Computed values

S (P3221) by DFT-LDA => average volume per atom 21.3 Å^3/atom [experiment: S (Fddd): volume 25.78 Å³/atom (diffraction)]
Co$_{3}$NiSi$_{2}$ (Pm, No. 6) by r2SCAN meta-GGA => average volume per atom 10.5 Å^3/atom
SiSn (F-43m) by PET-OMat-S (machine-learned potential) => average volume per atom 28.0 Å^3/atom
Sn$_{2}$GeSiO$_{8}$ (P2/m, No. 10) by rigid-ion Morse (force field) => average volume per atom 10.4 Å^3/atom